Simulation summary

Formula, Symmetry, System, Method, Remark, Computed band gap [eV], lab value
tetragonal Sr₂Zr₂O₅Te, #97, 2 GPa, PBEsol, -, 1.46, -
orthorhombic Ni₂InSb, #31, "-4.5% strain along [001], no Poisson relaxation", r2SCAN, -, 0.00, -
tetragonal NbGeSb, #129, -, AM05, -, 0.00, -
monoclinic Pb₃HfTi₂O₉, #6, -, HSE06, -, 3.28, -
monoclinic CdSn₂GeO₄, #8, 1.5 GPa, HSE06@PBE, -, 1.28, -
Pb2Ga2Te5, P-3m1, -2% biaxial strain in the (11-20) plane, LDA, -, 0.00, -
trigonal Sc₂GeSb₂Se₇, #164, "biaxial ε∥ = +1.5%, (0001) plane", GLLB-SC, -, 0.84, -
tetragonal Mg₂ZrTiO₆, #107, -, LDA, -, 2.83, -
hexagonal WMoS₄, #187, -, GW (G₀W₀@PBE), -, 1.26, "WMoS4 (alloy, P63/mmc): band gap 1.4 eV (photoluminescence at ambient conditions)"
rhombohedral Hf₅C₂N₃, #166, "under biaxial strain of +2.4% in the (0001) plane, other dimensions fixed", optB88-vdW, -, 0.00, -
trigonal PbMoSe₄, #156, same cell size and shape as SnMoSe₄, LDA, -, 0.00, -
pyrochlore Lu2Ti2O7, Fd-3m, -, PBE0, -, 5.00, -
hexagonal HfNbCN, #187, -, r2SCAN, -, 0.00, -
SrBi2TiO6, R32, -, HSE06, -, 1.64, -
epsilon-Ag3Sn, Pmmn, +0.8% biaxial strain in the (010) plane, PBEsol, -, 0.00, "unstrained Ag3Sn (Pmmn): band gap 0 eV (a metal, no gap)"
trigonal WMoS₃Se, #156, "biaxial ε∥ = -1.6%, (0001) plane", LDA, -, 0.73, -
monoclinic HfTi₃Se₈, #8, -, r2SCAN+D3(BJ), doubtful: so small a gap may close between the k-points, 0.03, -
MgCd3O4, Pm, -, HSE06@PBE, -, 1.62, -
ZrS2, P-3m1, -, HSE06, -, 1.43, band gap 1.82 eV
cubic KNaGeF₆, #216, -, GW (G₀W₀@PBE), -, 10.36, -
monoclinic HfZrTi₂O₈, #3, -, HSE06, -, 4.37, -
ZB GaAs, -, "under biaxial strain of -2.4% in the (001) plane, other dimensions fixed", GLLB-SC, -, 0.97, "unstrained GaAs (zincblende, F-43m): band gap 1.4 eV"
SrMg2Bi2, P-3m1, -, HSE06@PBE, -, 1.04, -
trigonal Sn₃S₂Se₄, #164, "ordering with P3̄m1 symmetry, 33% of pairs unlike", HSE06, -, 1.21, -